Simulation summary

SrPtV2O8 (space group P-3m1)
functional: DFT-r2SCAN
calculated band gap: 2.18 eV

Sr3In2Ga4 (space group C2/m)
functional: DFT-r2SCAN
small-sphere absorption in water over the 400–700 nm range: 15 μm²/μm³
small-sphere absorption in water over the 700–1350 nm range: 5.1 μm²/μm³

YZrFe6B4 (space group Pmmm)
functional: DFT-r2SCAN
shear modulus: 103 GPa
Young modulus: 261 GPa
Poisson's ratio ν: 0.27
volumetric mass density: 6.98 g/cm³
bulk modulus under hydrostatic loading: 189 GPa
A^U: 0.35

Ir4Al (space group I4/m)
functional: DFT-r2SCAN
ρλ along the worst axis: 12.3 ×10⁻¹⁶ Ω m²

CsSnBrCl2 (space group No. 140)
functional: r²SCAN+rVV10
E_form: -1.59 eV/atom

K5AgO2Te (space group P4/mmm)
functional: r²SCAN+rVV10
hole effective mass in the ab plane: 2.6 m_e
mh* (∥ c): 6.6 m_e

Li3Fe2TiO6 (space group No. 2)
functional: r²SCAN+U
E_hull: 46 meV per atom
volumetric mass density: 4.17 g/cm³

Fr3Be2F8 (space group No. 166)
functional: DFT-r2SCAN
magnetization M: 0.08 μ_B/atom

KCuPaTe3 (space group Cmcm)
functional: r²SCAN+rVV10
Cu quadrupolar coupling constant CQ (absolute value): 1.36 MHz
frequency of the uppermost Cu NQR line: 0.689 MHz

chromium orthovanadate-III
functional: r²SCAN+U
K0: 109 GPa
measured: bulk modulus 63 GPa (orthorhombic CrVO4-type (phase III), 300 K, high-pressure powder XRD)

Y2NiGeO6 (space group No. 14)
functional: r²SCAN+U
average atomic basin volume of yttrium from Bader analysis: 11.9 Å3
average atomic basin volume of nickel from Bader analysis: 8.6 Å3
average atomic basin volume of germanium from Bader analysis: 6.0 Å3
average atomic basin volume of oxygen from Bader analysis: 11.8 Å3

NiZnAl4 (space group No. 141)
functional: DFT-r2SCAN
nearest-neighbour bond length d(Ni–Al): 2.44 Å
nearest-neighbour bond length d(Zn–Al): 2.56 Å

VPt6Ga (space group No. 123)
functional: DFT-r2SCAN
K0: 246 GPa

Rb2Pu2ZrTe6 (space group No. 12)
functional: r²SCAN+rVV10
E_hull: 30 meV per atom
cohesive energy (E_coh): 4.05 eV/atom
volumetric mass density: 5.81 g/cm³
spin-orbit-corrected formation energy per atom: -1.294 eV/atom

TlPbPmBr6 (space group No. 163)
functional: r²SCAN+rVV10
cell volume per atom: 37.8 A^3/atom

YRhPtIn (space group No. 216)
functional: DFT-r2SCAN
occupation n_5s per In atom: 1.1
mean energy of the filled indium 5s states measured from the Fermi level: -6.45 eV
occupation n_5p per In atom: 2.1
mean energy of the filled indium 5p states measured from the Fermi level: -3.36 eV